First-principles data

Formula  Space group  Theory  Remark  Volume [Å³ per atom]  lab value
AlGa3O6  R3  DFT (PBE)  -  10.4  -
TiMo₅Co₄Si₆  Amm2, No. 38  DFT (PBE)  -  13.2  -
IrCu  P4/mmm, No. 123  DFT (PBEsol)  -  12.9  -
Si₂CGe  P3m1, No. 156  PET-MAD-S 1.6 (machine-learned potential)  -  15.2  -
TiIrO₄  Cmmm, No. 65  DFT (PBEsol)  -  10.5  -
TaNbCN  R-3m  PET-OMAD-S (machine-learned potential)  -  10.8  -
Mg₃AsP  Cmme, No. 67  PW91  -  22.8  -
ordered W₀.₂₅Mo₀.₇₅O₃  Amm2, No. 38  r2SCAN+rVV10  -  12.2  -
V2Al5  P4/mbm  DFT (PBEsol)  -  15.4  -
Sc₄Al₃Cu  Im3̄m, No. 229  MACE-MPA-0 (machine-learned potential)  -  18.9  -
Ga4Sb3P  P-43m  DFT-LDA  -  25.6  -
cubic CsCdCl3  Pm-3m  DFT (PBEsol)  -  28.3  volume = 28.12 Å³/atom (diffraction)
MgCuAg  Imma, No. 74  PET-OMat-S (machine-learned potential)  -  17.0  -
lautite (CuAsS)  Pnma  DFT (PBEsol)  -  18.9  volume = 19.35 Å³/atom (298 K, diffraction)
ZrTa₂C₃  I4/mmm, No. 139  MACE-MPA-0 (machine-learned potential)  -  11.7  -
W₂SnMoS₈  Pmm2, No. 25  PBE+D3(BJ)  -  18.6  -
WAl₁₂  Im3̄, No. 204  DFT (PBE)  -  16.8  -
Ti2CO  R-3m  DFT (PBEsol)  -  9.8  -
HfNbO₄  P4̄m2, No. 115  MACE-MPA-0 (machine-learned potential)  -  11.1  -
Si₃C  P4̄m2, No. 115  DFT (PBEsol)  -  14.6  -
Be2Pb2AsP3  R3m  DFT (PBEsol)  -  21.3  -
Sn₂CGe  R3m, No. 160  PET-OMat-S (machine-learned potential)  -  22.8  -
NiAs-type VP  P6₃/mmc, No. 194  DFT (r2SCAN)  -  13.3  volume = 13.62 Å³/atom (diffraction)
ordered Mg₀.₈Zn₀.₂O  C2/m, No. 12  MACE-MPA-0 (machine-learned potential)  -  9.7  -
NbP  I4₁md, No. 109  PET-OMat-S (machine-learned potential)  -  16.2  -
FeNiTlS2  I-4m2  DFT (PBEsol)  not the ground state  17.3  -
ordered ScIn₀.₅Al₀.₅O₃  R3, No. 146  MACE-MPA-0+D3(BJ) (machine-learned potential)  -  11.2  -
ordered Sn₀.₅Si₀.₅HfO₄  Imm2, No. 44  SevenNet-l3i5 (machine-learned potential)  -  11.5  -
T′-La2CuO4  I4/mmm  DFT (PBE)  -  14.6  La2CuO4 (Cmce): volume = 13.58 Å³/atom (diffraction)
Rb₂KScH₆  Fm3̄m, No. 225  DFT (PBE)  -  19.4  -
ordered In₀.₂₅Ga₀.₂₅Al₀.₅Sb  I4̄2m, No. 121  DFT (r2SCAN)  -  30.7  -
In₂PN  P4̄m2, No. 115  DFT (PBE)  -  20.8  -